Simulation summary

| formula | symmetry | system | measured | functional | volume [Å³ per atom] |
|---|---|---|---|---|---|
| AgCu2Au | P3m1 | biaxial ε∥ = +1.2%, (10-10) plane | - | PET-MAD-S 1.6 (machine-learned potential) | 15.0 |
| Ta2O5 | Cmmm | -2% uniaxial strain along [010] | unstrained Ta2O5 (Pmmm): volume 12.73 Å³/atom (diffraction) | CHGNet 0.3.0 (machine-learned potential) | 14.0 |
| simple cubic arsenic | - | - | As (R-3m): volume 21.52 Å³/atom (299 K, diffraction) | r²SCAN+rVV10 | 19.7 |
| Al2NP | P-4m2 | - | - | DFT (PBEsol) | 14.7 |
| Zn5S3SeTe | Imm2 | - | - | DFT (PBEsol) | 21.4 |
| MoSn3S8 | R-3m | biaxial ε∥ = +2.4%, (0001) plane | - | DFT (PBE) | 24.9 |
| PbSi7 | R3m | - | - | PET-OMat-S (machine-learned potential) | 22.6 |
| InGa2P3 | P3m1 | biaxial ε∥ = -1.2%, (11-20) plane | - | DFT (PBE) | 22.3 |
| tetragonal SrC2 | I4/mmm | - | volume 19.09 Å³/atom (diffraction) | optB88-vdW | 19.1 |
| rutile TiO2 | P42/mnm | +3% uniaxial strain along [110] | unstrained TiO2 (P42/mnm): volume 10.41 Å³/atom (diffraction) | GFN1-xTB (tight binding) | 9.5 |
| TiGeSi | Fdd2 | - | - | PET-OMat-S (machine-learned potential) | 15.2 |
| Ti2CN | Pmm2 | -1.2% biaxial strain in the (100) plane | - | DFT (PBE) | 10.1 |